Sn2CGe (R3m), +2.25% biaxial strain in the (0001) plane / LDA / calculated band gap 0.00 eV
cubic TiBaO<sub>3</sub> (Pm-3m, cubic) / PET-MAD-S 1.6 (machine-learned potential) / volume 12.7 Å³/atom; vs experiment: volume = 12.87 Å³/atom (diffraction)
In<sub>2</sub>SbP (P-4m2, tetragonal) / PBE (remark: without LO-TO splitting) / top optical phonon 260 cm-1
TiTa2NbC4 (P2/m), -0.8% uniaxial strain along [010] / PBE / density of states within about 0.2 eV of the Fermi level 0.321 states/eV per atom / energy relative to the unstrained cell 1.179 meV/atom / uniaxial stress, positive in tension -4.179 GPa
VFeO3 (R3) / PBE / density 5.062 g/cm³ / mean distance to the nearest neighbour 1.958 Å / lattice constant a 5.045 Å / lattice constant c 13.82 Å / mean distance from the V site to its 6 nearest neighbours 1.991 Å
FePt<sub>3</sub> (P4/mmm, tetragonal) / LDA / net moment 0.00 μB/atom; vs experiment: Fe0.25Pt0.75 (alloy, Fm-3m): saturation moment per atom = 0.94 μB (4.2 K, magnetization)
MoWS<sub>4</sub> (P-3m1, trigonal), (0001) biaxial strain, ε = -3% / PBE+D3(BJ) / volume 16.5 Å³/atom
Ge<sub>6</sub>SSe<sub>3</sub>Te<sub>2</sub> (Cm, monoclinic) / HSE03 / calculated smallest direct gap 0.455 eV
WIr3O8 (R-3), -1.2% biaxial strain in the (0001) plane / PBEsol / calculated band gap 0.00 eV
BiAu<sub>2</sub>SbS<sub>4</sub> (Cc, monoclinic) / PBE (remark: doubtful) / mean electron mass 0.85 m_e
HgRb<sub>4</sub>P<sub>2</sub> (R-3m, rhombohedral) / PBEsol (remark: doubtful) / static permittivity 8.5
YCu (Pm-3m) / PBE (remark: without LO-TO splitting) / top optical phonon 138 cm-1